Q: What does r2SCAN meta-GGA give for Co<sub>3</sub>OsZr<sub>2</sub> (R-3m, rhombohedral)?
A: The cell volume per atom is 14.8 A^3/atom.

Task: estimate the PBE+U result for Ba<sub>2</sub>Fe<sub>6</sub>O<sub>11</sub> (R3, rhombohedral).
Answer: cell volume per atom 14.7 A^3/atom
When Ba2Fe6O11 (Pnnm) is measured, the volume is 13.97 Å³/atom (diffraction).

Q: What does r2SCAN+rVV10 give for BiLuTh (P4/nmm, tetragonal)?
A: The G is 31.2 GPa and the Young's modulus E is 82.4 GPa.

Task: estimate the DD-r2SCANH with spin-orbit coupling result for BrLiOPb (Pnma, orthorhombic).
Answer: energy by which the lowest direct gap exceeds the band gap with the DD-r2SCANH functional 0.00 eV